Calculated properties

When Os3As4S2 in P21/c is calculated with r2SCAN, the formation energy is -0.25 eV per atom.

We ran r2SCAN on La2EuZnO5 in I4/mcm and found that its formation energy is -3.02 eV per atom.

We ran r2SCAN on Ba2FeO4 in I4/mmm and found that its formation energy is -2.44 eV per atom.

We ran r2SCAN on ZrSnGe in Cmcm and found that its formation energy is -0.43 eV per atom.

We ran r2SCAN on Y4O in P-3m1 and found that its formation energy is -1.23 eV per atom.

We ran PBE0 on tetragonal barium dioxide and found that its formation energy is -1.94 eV per atom. Experiment gives BaO2 (I4/mmm) a formation enthalpy of -634.2 kJ/mol (298 K, Kubaschewski thermochemical tables).

When Y2Sn(CN2)4 in P21/m is calculated with r2SCAN, the formation energy is -0.64 eV per atom.

When Gd3NSe3 in Pnma is calculated with r2SCAN+rVV10, the formation energy is -2.12 eV per atom.

We ran r2SCAN on LaCu11Ga in C2/m and found that its formation energy is -0.10 eV per atom.

When La2NiCu2 in Cmcm is calculated with r2SCAN, the formation energy is -0.21 eV per atom.

We ran r2SCAN on Sr3AcAl8 in Pmma and found that its formation energy is -0.31 eV per atom.

We ran r2SCAN on NaSiBO4 in P21/c and found that its formation energy is -2.69 eV per atom.

We ran r2SCAN+rVV10 on NaCaSb in P-62m and found that its formation energy is -0.96 eV per atom.

We ran r2SCAN+rVV10 on CrGe3Te5 in P3m1 and found that its formation energy is -0.18 eV per atom.

When W3Tc7CoSi5 in R3m is calculated with r2SCAN, the formation energy is -0.31 eV per atom.

We ran r2SCAN on nickeline (nickel monoarsenide) in P63/mmc and found that its formation energy is -0.30 eV per atom. Measurements on NiAs (P63/mmc) find a formation enthalpy of -72 kJ/mol (hexagonal, 298 K).

When CaY4Si3O13 in P-3 is calculated with r2SCAN+rVV10, the formation energy is -3.64 eV per atom.

We ran r2SCAN on ZnTi3N4 in R3m and found that its formation energy is -1.48 eV per atom.

When Mo7MnGe8Si8 in I4mm is calculated with r2SCAN, the formation energy is -0.22 eV per atom.

We ran r2SCAN on ScCoGe in I4/mmm and found that its formation energy is -0.64 eV per atom.

We ran r2SCAN on LaAlB4 in Pbam and found that its formation energy is -0.39 eV per atom.

When Cd30TiSe32 in P-43m is calculated with r2SCAN+rVV10, the formation energy is -0.71 eV per atom.

We ran r2SCAN on Li2Au3 in P4132 and found that its formation energy is -0.38 eV per atom.

We ran r2SCAN on La2RhO4 in I4/mmm and found that its formation energy is -2.62 eV per atom.

When SrMgSn2O6 in R-3 is calculated with r2SCAN+rVV10, the formation energy is -2.41 eV per atom.

When Hf2TiTa2OsAu2 in Pmma is calculated with PBEsol, the formation energy is -0.35 eV per atom.

When Mn3Ga7 in C2/m is calculated with r2SCAN, the formation energy is -0.02 eV per atom.

When Tl2CdO2 in R-3m is calculated with HSEsol, the formation energy is -0.71 eV per atom.

We ran revTPSS on MoReP2 in Pmc21 and found that its formation energy is -0.46 eV per atom.

When P-copper tungsten sulfide is calculated with r2SCAN, the formation energy is -0.55 eV per atom.

When tantalum(IV) telluride in R3m is calculated with r2SCAN+rVV10, the formation energy is -0.41 eV per atom.

We ran r2SCAN+rVV10 on Hg17Te2 in Pm and found that its formation energy is 0.00 eV per atom.